crystal & symmetry & case & method & remark & result & experimental value \\
\hline
tetragonal Al$_2$GaN$_3$ & No. 139 & nitrogen-site carbon (next to 2 Al and 4 Ga), on 1 of 15 sublattice sites & DFT (r2SCAN) & doubtful: it includes the strain energy of another functional's geometry & substitution energy 4.00 eV & - \\
Ag8SO3 & F-43m & - & DFT-PBEsol & - & density 6.795 g/cm³; mean distance to the nearest neighbour 2.071 Å; lattice constant a 9.732 Å; mean distance from O to its 4 nearest neighbours 2.072 Å; mean distance from S to its 4 nearest neighbours 2.214 Å & - \\
BN & P-6m2 & - & rev-vdW-DF2 & - & volume 8.8 Å³ per atom & BN (F-43m): volume = 5.91 Å³/atom (diffraction) \\
cubic CsKS & No. 216 & (1 1 0) slab, 10.9 Å slab & DFT-PBEsol & - & ionization energy 3.19 eV & - \\
Sb4Se3S3 & P2/m & sheet, 1 layer & optB88-vdW & - & cleavage energy 0.40 J/m² & - \\
Cd4SSe3 & Cm & - & DFT-PBEsol & - & formation energy -0.58 eV per atom & - \\
cubic SrF2 & Fm-3m & (111) surface, 16.6 Å film & DFT-PBEsol & - & ionization energy 7.75 eV & SrF2 (Fm-3m): ionisation energy = 10.96 eV (printed as work function, Fermi energy plus half the gap) \\
cubic mercury telluride & No. 216 & (1 1 0) slab, 9.2 Å slab & PW91 & - & ionization energy 4.83 eV & HgTe (F-43m): ionisation energy = 5.5 eV (photoelectric threshold) \\
γ-copper iodide & No. 216 & - & DFT-PBEsol & - & lattice constant a 5.935 Å & a = 6.06 Å (zincblende) \\
SrCa & P4/mmm & (110) surface, 17.3 Å film & DFT-PBE & - & calculated band gap 0.00 eV & - \\
rhombohedral ordered PbS$_{0.8}$Se$_{0.2}$ & No. 166 & (11-20) slab, 8.6 Å slab & BLYP & - & ionization energy 4.45 eV & - \\
ScInN2 & - & (110) film, about 9 Å thick ({100} on the underlying cubic axes) & DFT-PBEsol & - & lattice constant a 4.546 Å; lattice constant b 4.597 Å; mean distance to the nearest neighbour 2.215 Å; height between the outermost atoms 6.956 Å & - \\
orthorhombic ordered MoAs$_{0.5}$P$_{0.5}$ & No. 31 & (1 0 0) slab, 6.6 Å slab & DFT-PBE & - & density of states within about 0.2 eV of the Fermi level 0.800 states/eV per atom & - \\
orthorhombic Fe$_2$Co & No. 69 & (1 0 0) slab, 4.2 Å slab & DFT-PBEsol & - & spin polarisation near the Fermi level -76.51 %; largest spin moment on one atom 2.928 μB & - \\
trigonal selenium & - & substitutional iodine impurity, on 1 of 27 sublattice sites & PBE+D3(BJ) & - & lattice constant a 4.065 Å; lattice constant c 5.228 Å; mean distance from the doped site to its 2 nearest neighbours 2.960 Å; change in volume per atom 2.273 % & - \\
rhombohedral AuCu$_3$OS & No. 160 & (11-20) slab, 13.1 Å slab & DFT-PBE & - & calculated band gap 0.95 eV & - \\
ordered In₀.₅Ga₀.₅AlO₃ & R3 & - & GW (G₀W₀@PBE) & - & calculated band gap 4.79 eV & - \\
cubic PtSiS & No. 198 & neutral platinum vacancy defect, relative to the pure elements, supercell of 24 atoms & PET-MAD-S 1.6 (machine-learned potential) & - & formation energy 4.91 eV & - \\
monoclinic Ga$_3$TeSe$_2$ & No. 8 & - & PET-MAD-S 1.6+D3(BJ) (machine-learned potential) & - & formation energy -0.59 eV per atom & - \\
monoclinic PtPdTe$_2$S$_2$ & No. 6 & sulfur-site bromine (next to 2 Pd and 1 Pt), on 1 of 8 sublattice sites & rev-vdW-DF2 & - & substitution energy 0.18 eV & - \\
CuPt-ordered Ga$_{0.5}$Al$_{0.5}$As & - & - & HSE06@PBE & - & calculated band gap 1.56 eV & - \\
monoclinic Mo$_3$SSe$_4$Te & No. 8 & selenium-site phosphorus (site 1 of 4), on 1 of 12 sublattice sites & PBE+D3(BJ) & doubtful: the moment doesn't fit the electron count, so bands are partly filled on this k-mesh & calculated widest gap near the Fermi level 0.398 eV; calculated gap between filled and empty levels 0.000 eV & - \\
beta-lithium sulfate & No. 14 & - & DFT-PBEsol & - & formation energy -1.99 eV per atom & formation enthalpy = -343.1 kcal/mol, or -2.125 eV/atom (β) \\
orthorhombic indium(I) chloride (InCl) & No. 63 & (0 0 1) slab, 6.8 Å slab & PET-OMAD-S (machine-learned potential) & - & surface energy 0.20 J/m² & - \\